Simulation summary

monoclinic C16H6Cl2N4 (No. 14), at 1 GPa / rVV10 / volume per atom: 10.5 A^3/atom; vs experiment: C16H6Cl2N4 (P21/c) at ambient pressure: volume 11.69 Å³/atom (296 K, diffraction)
trigonal Ca3Ga3Si2SbO14 (No. 150), +1.5% biaxial strain in the (0001) plane / SevenNet-l3i5 (machine-learned potential) / strain energy per atom: 2.839 meV per atom / half-trace of the in-plane stress tensor (compression negative): 2.321 GPa
tetragonal Mn4CoIr3 (No. 139) / MACE-MPA-0 (machine-learned potential) / c44: 160.9 GPa / ν (Hill average): 0.310 / polycrystalline P-wave velocity: 5.193 km s⁻¹ / isotropic aggregate V_S: 2.724 km s⁻¹ / Debye temperature Θ_D from the average sound velocity: 380.3 K
orthorhombic Hf3SiO (No. 63), at 4.5 GPa / r2SCAN / mean density of states in a window of roughly ±0.2 eV centred on E_F: 0.261 states/eV per atom
triclinic TiSnSe4O12 (No. 2) / r2SCAN / crystal density: 4.298 g/cm^3 / mean nearest-neighbor separation: 1.739 Å / unit cell dimension a: 4.796 Å / b lattice parameter: 6.803 Å / c lattice constant: 8.474 Å / Sn-site bond length averaged over the 6 nearest neighbours: 2.057 Å
orthorhombic CoAu3Ni3 (No. 44) / EAM (force field) / K_0: 145 GPa
hexagonal CeCo3B2 (No. 191) / r2SCAN / volume per atom: 10.9 A^3/atom; vs experiment: volume 11.23 Å³/atom (diffraction)
orthorhombic AlNbRu2Co2 (No. 44) / r2SCAN / crystal density: 9.007 g/cm^3 / mean nearest-neighbor separation: 2.495 Å / unit cell dimension a: 4.736 Å / b lattice parameter: 4.999 Å / c lattice constant: 6.850 Å / Al-site bond length averaged over the 16 nearest neighbours: 2.880 Å